With PET-OMat-S (machine-learned potential), we obtain for RuPtGeSi in P21 a G<sub>H</sub> of 41.53 GPa, a Young's modulus (Voigt–Reuss–Hill average) of 109.9 GPa, an isotropic Poisson ratio (VRH) of 0.324, an isotropic aggregate V<sub>P</sub> of 3.852 km/s, a S-wave velocity of the polycrystalline material of 1.968 km/s and an elastic-constant Debye temperature T<sub>D</sub> of 264.0 K. With GGA-PBEsol, we obtain for tetragonal Li<sub>2</sub>Cu<sub>2</sub>SeTe in P4mm, #99 a G<sub>H</sub> of 20.67 GPa, a Young's modulus (Voigt–Reuss–Hill average) of 54.39 GPa, an elastic tensor component C<sub>11</sub> of 110.3 GPa, an elastic tensor component C<sub>12</sub> of 7.65 GPa and an elastic tensor component C<sub>13</sub> of 33.83 GPa. Calculations on cubic FeRhAl<sub>2</sub> in Fm-3m, #225 (constrained to the LiRhAl<sub>2</sub> lattice) with PET-OMat-S (machine-learned potential) yield a G<sub>H</sub> of 73.17 GPa, a Young's modulus (Voigt–Reuss–Hill average) of 179.8 GPa, an elastic tensor component C<sub>11</sub> of 205.1 GPa, an elastic tensor component C<sub>12</sub> of 63.07 GPa, an elastic tensor component C<sub>44</sub> of 74.64 GPa and an isotropic Poisson ratio (VRH) of 0.229. With SevenNet-l3i5 (machine-learned potential), we obtain for PdPt2Ni in Pmmm a G<sub>H</sub> of 56.92 GPa, a Young's modulus (Voigt–Reuss–Hill average) of 157.3 GPa, an isotropic Poisson ratio (VRH) of 0.382, an isotropic aggregate V<sub>P</sub> of 4.330 km/s, a S-wave velocity of the polycrystalline material of 1.894 km/s and an elastic-constant Debye temperature T<sub>D</sub> of 260.9 K. Calculations on tetragonal RbYV<sub>2</sub>O<sub>6</sub> in P4/mmm, #123 with PET-OMat-S (machine-learned potential) yield a G<sub>H</sub> of 87.77 GPa, a Young's modulus (Voigt–Reuss–Hill average) of 223.9 GPa, an elastic tensor component C<sub>11</sub> of 248.6 GPa, an elastic tensor component C<sub>12</sub> of 115.4 GPa, an elastic tensor component C<sub>13</sub> of 103.2 GPa and an elastic tensor component C<sub>33</sub> of 373.1 GPa. With SevenNet-0 (machine-learned potential), we obtain for rhombohedral Hf<sub>5</sub>AlSiC<sub>3</sub> in R3m, #160 a G<sub>H</sub> of 71.04 GPa, a Young's modulus (Voigt–Reuss–Hill average) of 185.6 GPa, an elastic tensor component C<sub>11</sub> of 247.7 GPa, an elastic tensor component C<sub>12</sub> of 104.2 GPa, an elastic tensor component C<sub>13</sub> of 121.0 GPa and an elastic tensor component C<sub>33</sub> of 251.2 GPa. Calculations on monoclinic PbSi<sub>2</sub>CGe<sub>2</sub> in Cm, #8 with PET-OMAD-S (machine-learned potential) yield a G<sub>H</sub> of 24.63 GPa, a Young's modulus (Voigt–Reuss–Hill average) of 66.60 GPa, an isotropic Poisson ratio (VRH) of 0.352, an isotropic aggregate V<sub>P</sub> of 4.233 km/s, a S-wave velocity of the polycrystalline material of 2.023 km/s and an elastic-constant Debye temperature T<sub>D</sub> of 252.3 K. Calculations on LiIrIn2 in Fm-3m with PET-OMat-S (machine-learned potential) yield a G<sub>H</sub> of 35.45 GPa, a Young's modulus (Voigt–Reuss–Hill average) of 94.97 GPa, an elastic tensor component C<sub>11</sub> of 117.3 GPa, an elastic tensor component C<sub>12</sub> of 89.24 GPa, an elastic tensor component C<sub>44</sub> of 64.75 GPa and an isotropic Poisson ratio (VRH) of 0.339. With MACE-MPA-0 (machine-learned potential), we obtain for rhombohedral Pd<sub>3</sub>Au<sub>3</sub>Al<sub>2</sub> in R-3m, #166 a G<sub>H</sub> of 12.30 GPa, a Young's modulus (Voigt–Reuss–Hill average) of 35.50 GPa, an elastic tensor component C<sub>11</sub> of 172.6 GPa, an elastic tensor component C<sub>12</sub> of 140.0 GPa, an elastic tensor component C<sub>13</sub> of 79.09 GPa and an elastic tensor component C<sub>33</sub> of 96.96 GPa. Calculations on wurtzite boron monophosphide with MACE-MPA-0 (machine-learned potential) yield a G<sub>H</sub> of 101.7 GPa, a Young's modulus (Voigt–Reuss–Hill average) of 247.4 GPa, an elastic tensor component C<sub>11</sub> of 298.3 GPa, an elastic tensor component C<sub>12</sub> of 93.77 GPa, an elastic tensor component C<sub>13</sub> of 42.83 GPa and an elastic tensor component C<sub>33</sub> of 354.8 GPa. Experimentally, BP (F-43m) has a shear modulus of 136 GPa and a Young's modulus of 362 GPa (polycrystal, nanoindentation). Calculations on beta-LiAsSe<sub>2</sub> with PET-MAD-S 1.6 (machine-learned potential) (remark: doubtful: the cell is unstable against strain in DFT) yield a G<sub>H</sub> of 14.69 GPa, a Young's modulus (Voigt–Reuss–Hill average) of 35.40 GPa, an isotropic Poisson ratio (VRH) of 0.205, an isotropic aggregate V<sub>P</sub> of 3.008 km/s, a S-wave velocity of the polycrystalline material of 1.833 km/s and an elastic-constant Debye temperature T<sub>D</sub> of 212.7 K. Calculations on HgAl2Se4 in Fd-3m with r²SCAN yield a G<sub>H</sub> of 27.65 GPa, a Young's modulus (Voigt–Reuss–Hill average) of 73.41 GPa, an elastic tensor component C<sub>11</sub> of 87.92 GPa, an elastic tensor component C<sub>12</sub> of 62.45 GPa and an elastic tensor component C<sub>44</sub> of 46.15 GPa.